We ran AM05 on yttrium aluminum arsenide (Y5AlAs6) in P-6m2, no. 187 (remark: doubtful: it includes the strain energy of another functional's geometry) and found that its formation energy is -1.01 eV/atom.
We ran r2SCAN on intermetallic Ag2In3 in C2/m, no. 12 (at p = 0.5 GPa) and found that its mean atomic volume is 21.6 Å³ per atom.
We ran GLLB-SC on Al4PAs3 in Cm (remark: doubtful) and found that its conduction-band effective mass is 0.39 m_e.
When tungsten molybdenum nitride (W3MoN4) in P3m1, no. 156 is calculated with PBE, the mean atomic volume is 11.9 Å³ per atom.
When intermetallic LiPtCd2 in Fm-3m, no. 225 (lattice parameters set to LiPtIn2 values) is calculated with PBEsol, the C44 is 57.97 GPa and the Hill-averaged Poisson ratio is 0.364.
We ran revTPSS on NaAsSeTe in P3m1 and found that its theoretical minimum direct energy gap is 0.704 eV.
We ran MACE-MPA-0 (machine-learned potential) on TlCu2Br3 in Cmcm and found that its formation energy is -0.60 eV/atom.
When rutile vanadium(IV) oxide (at p = 3 GPa) is calculated with PBE, the magnetic moment per atom is 0.33 μB/atom.
When LiS2O2Cl in Imm2, no. 44 is calculated with PBEsol+D3, the mean atomic volume is 19.8 Å³ per atom.
When NaInI2O6 in Pc, no. 7 (-0.75% isotropic strain within the (001) plane) is calculated with PBE, the theoretical E_gap is 0.76 eV.
We ran PBEsol on CsCl-type RbI in Pm-3m and found that its mean atomic volume is 41.2 Å³ per atom. As measured, RbI (Fm-3m) has a volume of 49.47 Å³/atom (diffraction).
We ran PBEsol on sodium molybdenum oxide (NaMo2O4) in I4_1/amd, no. 141 and found that its theoretical E_gap is 0.00 eV.